Calculated properties

We ran r2SCAN+rVV10 on α-mercury(I) molybdate (calculated at 600 K) and found that its lattice thermal conductivity (a) is 1.2 W/(m K), its lattice thermal conductivity (b) is 0.62 W/(m K) and its lattice thermal conductivity (c) is 1.3 W/(m K).
We ran HSE06 with spin–orbit coupling on holes in Ba2HfSnO6 (Fm-3m) and found that its Seebeck coefficient at 300 K (doping 1e+18 per cm³) is 735 μV/K, its Seebeck coefficient at 300 K (doping 1e+19 per cm³) is 537 μV/K, its Seebeck coefficient at 300 K (doping 1e+20 per cm³) is 341 μV/K and its Seebeck coefficient at 300 K (doping 1e+21 per cm³) is 154 μV/K.
When MgCo₂F₆ (R3) is calculated with r2SCAN+U and PBEsol+U (remark: signs depend on the cell's orientation), the piezoelectric stress coefficient (e11) is 0.00 C/m², the piezoelectric stress coefficient (e14) is 0.09 C/m², the piezoelectric stress coefficient (e15) is 0.06 C/m², the piezoelectric stress coefficient (e22) is 0.06 C/m², the piezoelectric stress coefficient (e31) is 0.02 C/m² and the piezoelectric stress coefficient (e33) is -0.02 C/m².
We ran r2SCAN+U on CaCoN (P4₂/mmc) (remark: without LO-TO splitting) and found that its top optical phonon is 804 cm⁻¹.
We ran HSE06 with spin–orbit coupling on electron transport in In₂SbP (I4̄2d) and found that its Seebeck coefficient at 600 K (doping 1e+18 per cm³) is -220 μV/K and its Seebeck coefficient at 600 K (doping 1e+19 per cm³) is -83 μV/K.
When MnGaNbO₆ (P4₂nm) is calculated with r2SCAN+U, the vibrational free energy (50 K) is 73 meV/atom, the vibrational free energy (100 K) is 73 meV/atom, the vibrational free energy (200 K) is 66 meV/atom, the vibrational free energy (298 K) is 53 meV/atom, the vibrational free energy (600 K) is -23 meV/atom and the vibrational free energy (1000 K) is -177 meV/atom.
When AgInTeSe (I2₁2₁2₁) (calculated at 300 K) is calculated with r2SCAN+rVV10, the frequency below which heat is carried in 100 nm grains (50%) is 31 cm-1 and the frequency below which heat is carried in 100 nm grains (90%) is 84 cm-1.
We ran r2SCAN+rVV10 on Ca₂LaInSe₄ (P2/m) (calculated at 300 K) (remark: These force constants put the top of the spectrum at 230 cm⁻¹, where frozen waves give 243, so the fit is doubtful) and found that its frequency below which heat is carried (50%) is 43 cm-1 and its frequency below which heat is carried (90%) is 112 cm-1.
We ran hybrid DFT (HSE06) on Gd5Ru2O12 (C2/m) and found that its electronic permittivity is 5.52, its refractive index is 2.35, its birefringence is 0.741, its reflectance below the gap is 0.162 and its electronic polarisability is 37.1 Å³ per formula unit.
We ran DFT (r2SCAN) on BaCu(SeO₃)₂ (C2/c) (calculated at 300 K) and found that its median speed (heat carriers along the worst direction) is 1.2 km/s and its median lifetime (heat carriers along the worst direction) is 6.1 ps.
Measurements on NaCrSe2 (R-3m) find a saturation moment per atom of 0.75 μB (single crystal, in a saturating field, 2 K, SQUID magnetometry). We ran DFT (r2SCAN) on NaCrSe2 (R-3m) and found that its net moment is 0.75 μB per atom.
We ran r2SCAN with spin–orbit coupling on p-type carriers in BaIn₂P₂ (P2₁/m) (remark: The undoped crystal's own electrons and holes change the coefficient by 10 μV/K or more up to 10¹⁹ per cm³ at 900 K, and the second set's often at heavier doping and lower temperature too. Those values hang on the gap, and on giving electrons and holes the same relaxation time. r2SCAN usually makes a gap too narrow. HSE06 gives these bands a gap of 0.96 eV) and found that its highest power factor over relaxation time (with a coefficient of at least 100 microvolt per K, 300 K) is 4.9 ×10¹⁰ W/(m K² s).
We ran hybrid DFT (HSE06) on the Sr 3d5/2 photoelectron line of strontium titanium oxide (Imma) and found that its binding energy from the valence band top is 129.60 eV.
When Cs5Br4Cl (Immm) is calculated with r2SCAN+rVV10, the rms displacement at 298 K (Cs, a) is 0.186 Å, the rms displacement at 298 K (Cs, b) is 0.191 Å, the rms displacement at 298 K (Cs, c) is 0.187 Å, the rms displacement at 298 K (Br, a) is 0.192 Å, the rms displacement at 298 K (Br, b) is 0.192 Å and the rms displacement at 298 K (Br, c) is 0.193 Å.
We ran r2SCAN and r2SCAN+rVV10 on silver aluminium telluride (I4̄2d) and found that its highest polar longitudinal frequency is 333 cm-1.
We ran DFT (r2SCAN) on Ti₂PbC MAX phase and found that its highest mode slope is 4.9 cm-1/GPa, its highest mode Gruneisen parameter is 1.05, its least Gruneisen parameter of modes from 50 cm-1 is 1.0 and its bulk modulus is 129 GPa.
When electron transport in defect chalcopyrite zinc aluminum selenide is calculated with r2SCAN with spin–orbit coupling, the highest power factor over relaxation time (with a coefficient of at least 100 microvolt per K, 300 K) is 1.9 ×10¹⁰ W/(m K² s) and the highest power factor over relaxation time (with a coefficient of at least 100 microvolt per K, 600 K) is 5.9 ×10¹⁰ W/(m K² s).
When Ti₂Pd₂GaBi (I4̄2d) (calculated at 600 K) is calculated with DFT (r2SCAN), the median free path (heat carriers) is 55 nm, the median speed (heat carriers) is 2.3 km/s and the median lifetime (heat carriers) is 23 ps.
When Er₂Mg₂Ru (I4/mmm) is calculated with DFT (r2SCAN), the resistivity at 300 K is 11.0 μΩ cm.
When HfZr3O8 (P-1) (at 300 K) is calculated with DFT (r2SCAN), the cubic forces at classical thermal displacements percent of harmonic is 12, the four phonon percent of heat carrying phonons scattering is 3 and the tunnelling percent of conductivity is 7.
When WMo (Cmmm) is calculated with DFT (r2SCAN) (remark: In frozen waves, with the same functional and other k-points, the mode nearest to the one at 152 cm⁻¹ lies at 140, so that frequency is doubtful), the highest mode slope is 1.9 cm-1/GPa, the highest mode Gruneisen parameter is 2.28, the least Gruneisen parameter of modes from 50 cm-1 is 0.95 and the bulk modulus is 297 GPa.
When p-type carriers in potassium tetrafluoroargentate (I4/mcm) is calculated with r2SCAN with spin–orbit coupling (remark: The holes are so heavy that they may hop rather than move in bands, which the calculation assumes), the Seebeck coefficient at 300 K (doping 1e+18 per cm³) is 744 μV/K, the Seebeck coefficient at 300 K (doping 1e+19 per cm³) is 546 μV/K, the Seebeck coefficient at 300 K (doping 1e+20 per cm³) is 353 μV/K and the Seebeck coefficient at 300 K (doping 1e+21 per cm³) is 189 μV/K.
When yavapaiite (ferric potassium sulfate) is calculated with r2SCAN+U and HSE06, the strongest infrared line is 1009 cm-1, the strongest infrared line's intensity is 3086 km/mol, the total infrared intensity is 9942 km/mol and the highest polar longitudinal frequency is 1286 cm-1.
We ran HSE06 with spin–orbit coupling on electron transport in orthorhombic tin(II) fluoride and found that its Seebeck coefficient at 900 K (doping 1e+18 per cm³) is -713 μV/K, its Seebeck coefficient at 900 K (doping 1e+19 per cm³) is -515 μV/K, its Seebeck coefficient at 900 K (doping 1e+20 per cm³) is -321 μV/K and its Seebeck coefficient at 900 K (doping 1e+21 per cm³) is -149 μV/K.